Within PBE, cinnabar mercuric telluride [P3_121, No. 152] is found to have a V/N of 33.7 A^3/atom. Measurements on HgTe (F-43m) find a volume of 33.85 Å³/atom (diffraction).

Zn4SSe3 [Cm] was studied in MACE-MPA-0 (machine-learned potential), where its V/N equals 22.9 A^3/atom.

Within r²SCAN, Ta2CSi [Pmmn] is found to have a V/N of 14.0 A^3/atom.

Co3NiSi4 [R3, No. 146] was studied in PET-OMAD-S (machine-learned potential), where its V/N equals 10.6 A^3/atom.

Sr2TiSnO6 [I4/m, No. 87] (+1.2% biaxial strain in the (001) plane) was studied in rigid-ion Morse (force field) (remark: doubtful), where its V/N equals 12.9 A^3/atom.

PbGeSi14 [P-42m, No. 111] was studied in PBE, where its V/N equals 21.6 A^3/atom.

Within CHGNet 0.3.0 (machine-learned potential), NiCu3 [R-3m] (-1% biaxial strain in the (0001) plane) is found to have a V/N of 11.4 A^3/atom.

Li3N [P6/mmm] was studied in SevenNet-0 (machine-learned potential), where its V/N equals 11.2 A^3/atom. In the lab, it shows a volume of 11.36 Å³/atom (diffraction).